First-principles data

Task: estimate the HSE06@PBE result for skippenite (Bi2Se2Te) (R-3m).
Answer: calculated band gap 0.99 eV
In the lab, Bi2Se2Te (alloy, R-3m) shows a band gap of 0.25 eV (ARPES at 10-80 K).